DFT results

| formula | space group | system | measured | functional | result |
|---|---|---|---|---|---|
| ordered ZnSnSb0.5P1.5 | C2, monoclinic | - | - | r2SCAN+rVV10 | heat of formation -0.2 eV atom⁻¹ |
| WCo3 | P-6m2, hexagonal | - | WCo3 (P63/mmc): volume = 11.69 Å³/atom (diffraction) | DFT-r2SCAN | mean atomic volume 12 Å³ per atom |
| AuIr7N16 | P1, triclinic | - | - | DFT-HSE06 | calculated bandgap energy 0.0 eV |
| NbIrZn | F-43m | (110) surface | - | DFT-r2SCAN | surface energy 1.2 J/m² |